Q: What does PET-OMAD-S (machine-learned potential) give for a neutral copper vacancy defect (site 3 of 3) in tetragonal Sr<sub>2</sub>Cu<sub>4</sub>Ga<sub>3</sub>Sn [P-4m2, No. 115] (supercell size: 30 atoms, reference: pure elements)?
A: The defect formation enthalpy ΔH<sub>f</sub> is 0.5 eV.

Q: What does MS2 give for Sb4SiSe4S4 [Imm2]?
A: The electron band mass is 0.28 m_e.

Q: What does r2SCAN+SOC give for neutral antisite platinum on the germanium sublattice (next to 1 Ni and 8 Pt) in monoclinic Pt<sub>5</sub>NiGe<sub>3</sub> [Cm, No. 8] (supercell size: 27 atoms, reference: pure elements) (remark: doubtful: it includes the strain energy of another functional's geometry)?
A: The defect formation enthalpy ΔH<sub>f</sub> is 1.5 eV.

Q: What does r2SCAN+SOC give for indium replacing silver in tetragonal MgY<sub>3</sub>Ag<sub>4</sub> [P4/mmm, No. 123] (1 out of 16) (remark: doubtful: it includes the strain energy of another functional's geometry)?
A: The substitutional energy is -0.6 eV.

Task: estimate the r²SCAN result for cadmium replacing silver (8-fold site) in tetragonal La<sub>4</sub>Ag<sub>3</sub>Cu [P4/mmm, No. 123] (1 out of 12).
Answer: lattice parameter a 3.778 angstrom, cell length c 15.12 angstrom, average nearest-neighbor distance at the 8-coordinate dopant site 3.356 angstrom and change in average atomic volume 0.522 %

Q: What does PBEsol give for tetragonal Sn<sub>2</sub>TiO<sub>4</sub> [P4<sub>2</sub>/mbc, No. 135]?
A: The lattice parameter a is 8.478 angstrom and the cell length c is 5.914 angstrom.
Measurements on Sn2TiO4 (P42/mbc) find a = 8.492, c = 5.923 Å (X-ray diffraction).

Q: What does r²SCAN give for a (110)-oriented surface of tetragonal TiMo<sub>2</sub> [I4/mmm, No. 139] (6.6 Å thick film)?
A: The electron work function is 4.6 eV.

Task: estimate the PBEsol result for a neutral carbon vacancy defect (site 1 of 2) in hexagonal Zr<sub>4</sub>AlC<sub>3</sub> [P6<sub>3</sub>/mmc, No. 194] (supercell size: 48 atoms, reference: pure elements).
Answer: defect formation enthalpy ΔH<sub>f</sub> 1.7 eV

Task: estimate the rVV10 result for neutral Te_{i} in triclinic ordered ReSe0.5Te1.5 [P-1] (36 atoms per supercell) (remark: doubtful).
Answer: theoretical largest gap near E<sub>F</sub> 0.235 eV

Task: estimate the WC result for orthorhombic RuBiPb [Fdd2, No. 43].
Answer: average DOS within approximately ±0.4 eV of the Fermi level 0.775 states/eV per atom

Task: estimate the LDA result for a (10-10)-oriented surface of hexagonal Y<sub>3</sub>RhGa<sub>3</sub>Sn<sub>2</sub> [P-62m, No. 189] (6.2 Å thick film).
Answer: electron work function 3.5 eV

Q: What does HSE06 give for calcium replacing antimony in permingeatite (Cu<sub>3</sub>SbSe<sub>4</sub>) (1 out of 4)?
A: The average DOS within approximately ±0.4 eV of the Fermi level is 0.339 states/eV per atom.

Q: What does HSE06 give for a neutral lithium vacancy defect in cubic K<sub>2</sub>LiAlH<sub>6</sub> [Fm-3m, No. 225] (supercell size: 40 atoms, reference: pure elements) (remark: doubtful: it includes the strain energy of another functional's geometry)?
A: The defect formation enthalpy ΔH<sub>f</sub> is 3.3 eV.

Q: What does MGGAC give for monoclinic InAlGaSe<sub>3</sub> [Cm, No. 8]?
A: The theoretical electronic band gap is 2.1 eV.

Q: What does PBEsol+DMFT give for a (10-10)-oriented slab of Ti<sub>6</sub>SnSb<sub>2</sub> (thickness t ≈ 12 Å (ordered-cell indices), Hf substitution at the outermost Ti sites)?
A: The largest local d moment surviving at long times in the paramagnet is 0.417 μ_B, the largest equal-time local magnetic moment of any d shell is 1.706 μ_B and the quasiparticle mass enhancement 1/Z is 1.238.

Q: What does MS0 give for iodine replacing selenium (site 1 of 3) in trigonal ZrSn<sub>4</sub>S<sub>7</sub>Se<sub>3</sub> [P3m1, No. 156] (1 out of 9) (remark: doubtful: the moment doesn't fit the electron count, so bands are partly filled on this k-mesh)?
A: The total spin magnetic moment of the cell is 0.637 μ_B and the maximum local spin moment is 0.051 μ_B.